Computed values

alpha-PbO2-type GeO₂ by DFT-r2SCAN → high-frequency dielectric constant ε∞ (r2SCAN) 4.08; vs measured: GeO2 (P42/mnm): electronic permittivity 4.4 (along c)